DFT results

Nb6C5N (P-31m, trigonal)
functional: DFT (PBEsol)
second-order elastic constant C33: 592.8 GPa
second-order elastic constant C44: 92.58 GPa
ν_VRH: 0.304
aggregate compressional wave velocity V_P: 7.975 km s⁻¹
polycrystalline transverse sound velocity: 4.231 km s⁻¹
elastic-constant Debye temperature T_D: 635.5 K

MoCoNi2 (Cmcm), (001) surface, 8.3 Å film
functional: r2SCAN meta-GGA
WF: 5.14 eV

gallium vanadium oxide GaVO4 (Cmcm, orthorhombic), (1 1 0) surface plane, t_film = 13.8 Å
functional: r2SCAN meta-GGA
theoretical lowest direct band-gap energy E_dir: 0.557 eV

Cu3PS4 (P-43m, cubic), neutral sulfur on the phosphorus site, pure-element reservoirs, 32-atom supercell
functional: PET-OMAD-S (machine-learned potential)
formation energy E_f: 2.00 eV

lithium magnesium nitride LiMgN (F-43m, cubic), (1 1 0) surface plane, t_film = 8.8 Å
functional: r2SCAN meta-GGA
IP: 4.15 eV

PdGeBi (C2/m, monoclinic)
functional: DFT-LDA
average DOS within approximately ±0.2 eV of the Fermi level: 0.365 states/eV per atom

zirconium ruthenium germanide Zr2RuGe2 (P4/mbm, tetragonal), (1 0 0) surface plane, t_film = 6.4 Å
functional: HSE06 hybrid DFT
WF: 4.01 eV

cubic BAs (F-43m, cubic), bismuth at the arsenic position, on 1 of 27 sublattice sites
functional: M08-HX
theoretical widest gap in the density of states around E_F: 3.550 eV
theoretical highest occupied to lowest unoccupied eigenvalue gap: 3.550 eV
experimental value: undoped BAs (cubic (zinc blende), F-43m): band gap = 1.82 eV (single crystal, 300 K, UV-visible absorption)

SrBPO5 (P3121), neutral O vacancy (next to 1 B and 1 P), 24-atom cell, from the pure elements
functional: r2SCAN meta-GGA
formation energy E_f: 5.20 eV

D022 NbPd3 (I4/mmm, tetragonal), silicon at the palladium position (site 2 of 2), on 1 of 27 sublattice sites
functional: DFT (PBEsol)
average DOS within approximately ±0.4 eV of the Fermi level: 0.563 states/eV per atom

Ta-Co compound Ta5Co (Cmmm, orthorhombic), (1 0 0) surface plane, t_film = 9.1 Å
functional: HSE12
WF: 4.75 eV

NaH4AsO5 (P21/m, monoclinic), tin at the arsenic position, on 1 of 4 sublattice sites
functional: DFT (PBEsol)
net spin magnetisation per cell: 1 μ_B
largest local spin magnetic moment μ_spin: 0.385 μ_B

epsilon-InSe (P-6m2, hexagonal), cadmium at the selenium position (site 1 of 2), on 1 of 16 sublattice sites
functional: r2SCAN+D3(BJ)
unit-cell parameter a: 4.038 Å
lattice constant c: 16.57 Å
mean distance between the dopant and its 3 nearest neighbours: 2.906 Å
ΔV_atom/V_atom: -1.095 %

Zr-Au-Zn compound ZrAuZn2, (110)-oriented film, roughly 9 Å in thickness, outermost Zn sites occupied by Cd
functional: v2-sregTM
WF: 4.03 eV

Zr2Ir2FeNiAl2 (P-4m2, tetragonal)
functional: DFT (PBEsol)
mean atomic volume: 14.7 Å^3/atom

indium gallium aluminum antimonide InGaAl2Sb4 (Amm2, orthorhombic), neutral vacancy on the antimony sublattice (site 2 of 6), pure-element reservoirs, 32-atom supercell
functional: PET-OMat-S (machine-learned potential)
formation energy E_f: 2.51 eV

TaNb6Co6 (R-3m), (10-11) surface, 4.2 Å film
functional: MS-PBEl
average DOS within approximately ±0.2 eV of the Fermi level: 1.014 states/eV per atom
spin polarization near the Fermi level: -6.12 %
largest local spin magnetic moment μ_spin: 1.028 μ_B

MgZnSiGeO6 (Cm, monoclinic)
functional: r2SCAN meta-GGA
mean atomic volume: 8.7 Å^3/atom

In3Al2As4Sb (0 1 0) surface (Imm2, orthorhombic), t_film = 4.3 Å
functional: HSE06 hybrid DFT
theoretical lowest direct band-gap energy E_dir: 1.798 eV

Ti-Mo-Ru compound Ti5MoRu4 (P4/mmm, tetragonal), (1 1 0) surface plane, t_film = 8.6 Å
functional: DFT (PBEsol)
theoretical E_gap: 0.00 eV

Cu-In compound Cu3In (I4/mmm, tetragonal)
functional: r2SCAN meta-GGA
average DOS within approximately ±0.4 eV of the Fermi level: 0.270 states/eV per atom

Ag-Cu compound Ag4Cu (C2/c, monoclinic), (1 1 0) surface plane, t_film = 8.7 Å
functional: DFT (PBEsol)
surface formation energy: 1.23 J/m^2

Y-Sc compound Y3Sc2 (R-3m, rhombohedral), (11-20) surface plane, t_film = 6.8 Å
functional: DFT-LDA
average DOS within approximately ±0.2 eV of the Fermi level: 2.295 states/eV per atom

titanium sulfide Ti5S4 (I4/m, tetragonal)
functional: MS1
remark: doubtful: it includes the strain energy of another functional's geometry
ΔH_f: -1.29 eV atom⁻¹